[r²SCAN] Ca2C2Te (C2/m): average volume per atom = 22.4 Å^3/atom
[r²SCAN] Ta3O (R-3c): ΔHf = -0.89 eV per atom
[r2SCAN+U] Zn2Fe7O12 (Imm2): net magnetic moment μ = 1.24 μB per atom
[r²SCAN] KBa3Sr4Ta2V6O24 (R-3m): average volume per atom = 12.1 Å^3/atom
[r²SCAN] Y4ZrSi (C2/m): average volume per atom = 28.0 Å^3/atom
[r²SCAN] Ni2CoS6 (Pnnm): bulk modulus = 99 GPa
[r²SCAN] Cu2TiO4 (Imma): average volume per atom = 10.5 Å^3/atom
[r2SCAN+rVV10] Ga2TeF4 (P2_1): D_calc = 4.95 g cm⁻³, energy above the convex hull of competing phases = 56 meV/atom, cohesive energy = 4.01 eV per atom
[r²SCAN] VMoAlGe3 (C2): average volume per atom = 14.8 Å^3/atom
[r²SCAN] YNb3C3 (R3m): average volume per atom = 13.7 Å^3/atom
[r2SCAN+rVV10] Cr2Te3 (P63/mmc): highest magnetic moment on any atom = 3.22 μB, magnetisation μ0M = 0.56 T, modulus of the electron spin polarization P(EF) = 78 %, FM stabilisation energy against the most favourable competing order = 7.2 meV per magnetic atom [experiment: Cr2Te3 (P-31c): ordered moment 2.78 μB (for Cr, the largest of three Cr sites, by neutron scattering, on a single crystal); CrTe1.5 (alloy, P-31c): saturation moment per atom 0.72 μB (5 K, magnetisation isotherm)]
[r²SCAN] ZrNb2C2 (Immm): shear modulus μ = 135 GPa, E-modulus = 332 GPa